DFT results

[DFT-r2SCAN] Ba4Bi2O in I4mm: volume per atom = 38 Å3/atom
[EAM (force field)] AgCo2 in I4/mcm: volume per atom = 14 Å3/atom
[DFT-PBEsol] AuCaAs in P-6m2, uniaxial [1-100] strain of +2.4%: volume per atom = 22 Å3/atom
[PBEsol+D3] LaFCl2 in R3m, +1% uniaxial strain along [1-100] (remark: doubtful: it relaxed to a cell whose proportions differ from the given one's by over 8%): volume per atom = 22 Å3/atom
[DFT-PBEsol] CoRuZrGe in P-43m: volume per atom = 14 Å3/atom
[MS0] stannite Cu2CdSnS4 in I-42m, -0.5% uniaxial strain along [100]: volume per atom = 21 Å3/atom
[r2SCAN+D3(BJ)-ATM] CuPdHf in I4mm, -1% equibiaxial strain in (110): volume per atom = 16 Å3/atom
[DFT-PBEsol] ZrNbMn4 in F-43m, spins up-up-down-down: volume per atom = 13 Å3/atom
[MACE-MPA-0 (machine-learned potential)] Ge7S2Se2Te3 in R-3m: volume per atom = 24 Å3/atom
[MACE-MPA-0 (machine-learned potential)] Cu2ZnGaTe4 in C2: volume per atom = 28 Å3/atom
[MACE-MPA-0 (machine-learned potential)] GaCoO3 in P63/mmc: volume per atom = 11 Å3/atom
[PET-MAD-S 1.6+D3(BJ) (machine-learned potential)] C10H7N3 in P-1, -1.2% equibiaxial strain in (010): volume per atom = 10 Å3/atom; vs expt.: unstrained C10H7N3 (P-1): volume 10.56 Å³/atom (293 K, diffraction)
[r2SCAN+SOC] SnInCa in P63/mmc, at 2 GPa: volume per atom = 26 Å3/atom
[DFT-r2SCAN] Mo2TaHfZr4C8 in C2/m, +2% equibiaxial strain in (001): volume per atom = 12 Å3/atom
[SevenNet-0 (machine-learned potential)] Al5Ag3IrRu in Cm: volume per atom = 17 Å3/atom
[DFT-r2SCAN] Cu5Ti in F-43m, uniaxial [110] strain of +1.5%: volume per atom = 13 Å3/atom